{"compound": "ScTaS4", "space_group": "P2/m", "method": "r2SCAN", "mass per unit volume [g/cm3]": 4.40}
{"compound": "PrRuC2", "space_group": "Amm2", "method": "PBEsol, at 300 K with vibrations", "PBEsol volume at room temperature including vibrational effects [A^3/atom]": 14.60}
{"compound": "Cs4C29", "space_group": "P2/m", "method": "PBEsol", "formation energy per atom [eV atom⁻¹]": -0.01}
{"compound": "PdP4S5", "space_group": "P21/m", "method": "r2SCAN+rVV10", "mass per unit volume [g/cm3]": 2.82, "energy above the convex hull of competing phases [meV atom⁻¹]": 105, "cohesive energy [eV atom⁻¹]": 3.60}
{"compound": "CaGa2", "space_group": "Imma", "method": "phonons alone in PBEsol, at 300 K", "300 K mean free path of conduction electrons [nm]": 9.1}
{"compound": "LiCdPS4", "space_group": "I-4", "method": "an optimally tuned hybrid (PBE-based)", "tuned short-range Fock exchange fraction α [%]": 32.8, "mean-square spread of the Wannier orbital chosen for optimal tuning [Å²]": 2.00}
{"compound": "La2Te", "space_group": "I4/mmm", "method": "r2SCAN+rVV10", "total magnetic moment per atom [μB/atom]": 0.00}
{"compound": "Ba2UN2S2", "space_group": "I4/mmm", "method": "r2SCAN", "calculated Eg [eV]": 0.63}
{"compound": "PdPt3", "space_group": "P63/mmc", "method": "r2SCAN", "average volume per atom [A^3/atom]": 15.3}
{"compound": "Ca3AsN", "space_group": "Pm-3m", "method": "r2SCAN", "formation energy per atom [eV atom⁻¹]": -1.29}
{"compound": "HgAsO3", "space_group": "P-31m", "method": "r2SCAN+rVV10, averaged at 300 K", "direction-averaged hole mass [m_e]": 0.79}
{"compound": "LuCuTeSe", "space_group": "P3m1", "method": "r2SCAN", "remark": "without LO-TO splitting", "ω_max(Γ) [cm^-1]": 198}
{"compound": "Sc2N", "space_group": "R-3m", "method": "r2SCAN", "phonon-limited resistivity at room temperature along the most conductive direction (r2SCAN) [μΩ-cm]": 24.25, "ρ_max/ρ_min over crystal directions in r2SCAN": 3.93, "r2SCAN electron-phonon resistivity at 77 K in the Ziman approximation [μΩ-cm]": 2.05, "phonon-limited temperature coefficient of resistivity α (r2SCAN, 300 K) [% per K]": 0.44, "Drude momentum relaxation time at room temperature calculated with r²SCAN [fs]": 12.1, "unscreened plasma frequency ωp from the r²SCAN functional [eV]": 3.54}
{"compound": "NaCd4P3", "space_group": "R-3m", "method": "r2SCAN", "formation energy per atom [eV atom⁻¹]": -0.27}
{"compound": "Zn2NI", "space_group": "Pnma", "method": "r2SCAN", "total magnetic moment per atom [μB/atom]": 0.00}
{"compound": "zincblende boron monoarsenide", "method": "a fit to the RPA's screening (on r2SCAN's bands)", "inverse range of the dielectric screening [Å⁻¹]": 1.36}
{"compound": "LiBi2VO6", "space_group": "R3", "method": "r2SCAN", "mass per unit volume [g/cm3]": 7.64, "cohesive energy [eV atom⁻¹]": 4.67}
{"compound": "TlOCl", "space_group": "R-3m", "method": "r2SCAN+rVV10", "sliding barrier ΔE_slide [meV/Å^2]": 1.21, "sliding energy barrier (higher value if there are two interlayer gaps) [meV/Å^2]": 1.21}
{"compound": "Li2GeP2", "space_group": "Fdd2", "method": "r2SCAN", "calculated smallest direct gap [eV]": 1.77}
{"compound": "CrTe2Cl", "space_group": "Cmcm", "method": "r2SCAN+rVV10", "calculated Eg [eV]": 0.00}
{"compound": "YRh2Zn3", "space_group": "P6/mmm", "method": "r2SCAN+rVV10", "calculated Eg [eV]": 0.00}
{"compound": "BiScS3", "space_group": "Pnma", "method": "r2SCAN", "mass per unit volume [g/cm3]": 5.16, "energy above the convex hull of competing phases [meV atom⁻¹]": 26, "cohesive energy [eV atom⁻¹]": 4.32}
{"compound": "Y2Pt2Ge3As", "space_group": "Immm", "method": "r2SCAN", "formation energy per atom [eV atom⁻¹]": -0.94}
{"compound": "InS", "space_group": "C2/m", "method": "rev-vdW-DF2", "average volume per atom [A^3/atom]": 25.3, "expt.": "InS (Pnnm): volume = 23.29 Å³/atom (diffraction)"}